{"formula": "FeIn3", "sg": "P4_2/mnm, no. 136", "xc": "r2SCAN", "remark": "without LO-TO splitting", "top optical phonon [cm⁻¹]": 263}
{"formula": "Cd2HgMgS4", "sg": "Pm, no. 6", "xc": "HSE06", "computed smallest direct gap [eV]": 2.119}
{"formula": "Bi2GeTe4", "sg": "R-3m, no. 166", "xc": "r2SCAN+rVV10", "lowest optical phonon at the zone centre (negative if imaginary) [cm⁻¹]": 29.78}
{"formula": "La2Pd2GeAs", "sg": "P-6m2", "case": "at 2 GPa", "xc": "PET-OMat-S (machine-learned potential)", "remark": "without LO-TO splitting", "top optical phonon [cm⁻¹]": 205}
{"formula": "O4PdSe", "sg": "C2/c, no. 15", "xc": "PBEsol", "bulk modulus [GPa]": 22}
{"formula": "GaTi6Zn", "sg": "Pm-3, no. 200", "xc": "PET-OMAD-S (machine-learned potential)", "longitudinal speed of sound in a polycrystal [km/s]": 5.802, "transverse speed of sound in a polycrystal [km/s]": 3.193, "elastic Debye temperature [K]": 425.1}
{"formula": "Al3GaN3P", "sg": "Amm2, no. 38", "xc": "PBEsol", "shear modulus (Hill average) [GPa]": 79.81, "Young's modulus (Hill average) [GPa]": 203.2, "Poisson's ratio (Hill average)": 0.273, "Vickers hardness (empirical estimate) [GPa]": 12.05, "longitudinal speed of sound in a polycrystal [km/s]": 8.380, "transverse speed of sound in a polycrystal [km/s]": 4.682}
{"formula": "GeN2Nb4Si", "sg": "P-6m2, no. 187", "xc": "r2SCAN", "density [g/cm³]": 7.462, "mean distance to the nearest neighbour [Å]": 2.310, "lattice constant a [Å]": 3.259, "lattice constant c [Å]": 12.11, "mean distance from the Nb site to its 3 nearest neighbours [Å]": 2.191}
{"formula": "SnTe", "sg": "Pnma, no. 62", "case": "under 2 GPa pressure", "xc": "rev-vdW-DF2", "density of states within about 0.2 eV of the Fermi level [states/eV per atom]": 0.060}
{"formula": "AlCu2Ga", "sg": "C2/m, no. 12", "xc": "PBEsol", "bulk modulus [GPa]": 116}
{"formula": "HfAu4Si", "sg": "Cmmm", "xc": "PET-MAD-S 1.6 (machine-learned potential)", "remark": "without LO-TO splitting", "top optical phonon [cm⁻¹]": 155}
{"formula": "AlZn2", "sg": "C2/m, no. 12", "xc": "r2SCAN", "volume [Å³ per atom]": 15.0}
{"formula": "AgHfNbO5", "sg": "C2/c, no. 15", "xc": "HISS", "computed band gap [eV]": 4.57}
{"formula": "MoSSe", "sg": "Cm, no. 8", "lab value": "MoSSe (P3m1): optical gap = 1.78 eV (film, 1 layer, 0 K, photoluminescence of the neutral exciton)", "xc": "evGW0@r2SCAN", "computed band gap [eV]": 1.36}
{"formula": "Al3GaO4", "sg": "P1, no. 1", "case": "-2.4% uniaxial strain parallel to [001]", "xc": "r2SCAN", "energy relative to the unstrained cell [meV/atom]": 3.773, "uniaxial stress, positive in tension [GPa]": -3.368}
{"formula": "SSe2Y2", "sg": "Immm, no. 71", "xc": "PBEsol on HSE06 bands+SOC", "electron mobility at 300 K (mean over directions) [cm²/(V s)]": 55.42, "electron mobility at 300 K (in the strained plane, on average) [cm²/(V s)]": 39.92, "electron mobility at 300 K (normal to the strained plane) [cm²/(V s)]": 86.40, "hole mobility at 300 K (mean over directions) [cm²/(V s)]": 60.60, "hole mobility at 300 K (in the strained plane, on average) [cm²/(V s)]": 44.49, "hole mobility at 300 K (normal to the strained plane) [cm²/(V s)]": 92.83}